DFT results

| crystal | space group | expt. | functional | result |
|---|---|---|---|---|
| tetragonal Pd1 Pt1 Rh1 Ru1 | P4mm | - | r²SCAN | Fermi-level DOS including spin-orbit effects 0.91 per eV per atom |
| monoclinic Ca2 Ni1 O6 Pt1 | C2/m | - | HSE | computed single-spin-channel band gap 3.56 eV |
| orthorhombic Dy1 Ga1 Pd2 | Pnma | - | r²SCAN | product of resistivity and electron mean free path along the least favourable axis 22.1 ×10⁻¹⁶ Ω m² |
| trigonal Mo2 S6 W1 | P3m1 | - | r2SCAN+rVV10 | zz component of the W electric-field-gradient tensor in its principal axis system -17.6 ×10²¹ V/m²; ηQ(W) 0.00 |
| hexagonal Ca1 Fe3 Si2 | P6/mmm | - | r²SCAN | formation energy -0.25 eV atom⁻¹ |
| monoclinic C4H8N2O | P21/c | - | r2SCAN+rVV10 | distance to the convex hull 118 meV atom⁻¹; crystal binding energy relative to isolated atoms 4.43 eV atom⁻¹; theoretical density 1.44 g/cm^3 |
| monoclinic B1 Ca3 Ir2 | C2/c | - | r²SCAN | Fermi-level DOS including spin-orbit effects 0.39 per eV per atom; binding energy per atom relative to free atoms (SOC included) 4.70 eV atom⁻¹ |
| C13H18O2 | P-1 | - | r2SCAN+rVV10 | atomic volume 7.8 Å^3/atom |
| rhombohedral Li4 Np3 Se8 V1 | R-3m | - | r²SCAN | formation energy -1.59 eV atom⁻¹ |
| triclinic Cl6 Fe1 K2 Sn1 | P-1 | - | r2SCAN+U+rVV10 | magnitude of the spin contribution to the iron magnetic moment in the presence of SOC 3.58 μB |
| tetragonal Mn2 Ti3 | P4/mmm | - | r²SCAN | wavelength of the reflectance dip 560 nm; reflectivity at the dip wavelength 47 % |
| wolframite-type magnesium molybdate | - | MgMoO4 (C2/m): band gap = 4.97 eV (single crystal, optical absorption edge) | HSE | computed VBM–CBM gap 3.95 eV |
| Na2HgMnI6 | R3 | - | r2SCAN+U+rVV10 | distance to the convex hull 46 meV atom⁻¹; theoretical density 4.94 g/cm^3; formation energy per atom including spin-orbit coupling -0.884 eV atom⁻¹ |
| cubic Ge3 O12 Sb4 | I-43d | - | r2SCAN shifted to the HSE06 gap | static index of refraction (electronic only) 1.94; high-frequency dielectric constant 3.76; real refractive index (589 nm) 1.99; Abbe number (νd) 28; threshold energy for direct absorption of 1 per micrometer 4.83 eV; computed optical absorption onset relative to Eg 0.03 eV |
| cubic Al1 Fe2 Si1 | Fm-3m | - | r²SCAN | atomic volume 10.7 Å^3/atom |
| triclinic Al2 Cr1 S4 | P-1 | - | r²SCAN | ∂Eg/∂p -68.6 meV/GPa; computed volume deformation potential of the band gap aV 4.48 eV; computed rate of change of the minimum vertical gap with the natural logarithm of volume 3.48 eV; relative change in magnetic moment per unit volumetric strain, (dM/M)/(dV/V) 0.32; bulk modulus −V(∂P/∂V) 65.3 GPa |
| CsZn3F9 | P6/mmm | - | r²SCAN | interband contribution to ε2 at 0.5 eV 11; interband contribution to ε2 at 0.75 eV 2.7; interband contribution to ε2 at 1 eV 2.9; interband contribution to ε2 at 1.25 eV 1.4; interband contribution to ε2 at 1.5 eV 0.36; interband contribution to ε2 at 2 eV 1.5 |
| BaPd4Ge | C2/m | - | r²SCAN | real dielectric function ε1(633 nm) -1.4; imaginary part of the dielectric function at 633 nm 15 |
| monoclinic Li1 Sr2 Te4 Y1 | P2/m | - | r2SCAN+rVV10 | distance between the nearest lithium and tellurium atoms 3.07 Å; distance between the nearest yttrium and tellurium atoms 3.07 Å; distance between the nearest strontium and tellurium atoms 3.29 Å |
| orthorhombic Ag5 Al7 Ba1 | Imm2 | - | r²SCAN | PDOS(EF) of barium 5d orbitals per eV per atom of Ba 0.50; PDOS(EF) of silver 4d orbitals per eV per atom of Ag 0.047; PDOS(EF) of aluminum 3p orbitals per eV per atom of Al 0.24 |
| Sr4Ge2Bi5 | P2/m | - | r2SCAN+rVV10 | unscreened plasma frequency 4.21 eV; Fermi velocity vF (rms) 7.19 ×10⁵ m/s; electrical resistivity times electron MFP 21.0 ×10⁻¹⁶ Ω m²; lowest Drude plasma frequency 3.56 eV; maximum Drude plasma frequency 4.86 eV; product of bulk resistivity and mean free path (ρ0λ) along the optimal axis 18.0 ×10⁻¹⁶ Ω m² |
| orthorhombic Cu1 S3 Sc1 Sn1 | Cmc21 | - | r²SCAN | energy separation ΔE to the next valence band 0.06 eV |
| cubic Br1 Mo1 S1 | F-43m | - | HSE | computed VBM–CBM gap 1.79 eV |
| monoclinic Ag1 Ga3 Hf2 | Cm | - | r²SCAN | PDOS(EF) of hafnium 5d orbitals per eV per atom of Hf 0.70; PDOS(EF) of silver 4d orbitals per eV per atom of Ag 0.073; PDOS(EF) of gallium 4s orbitals per eV per atom of Ga 0.021; PDOS(EF) of gallium 4p orbitals per eV per atom of Ga 0.14 |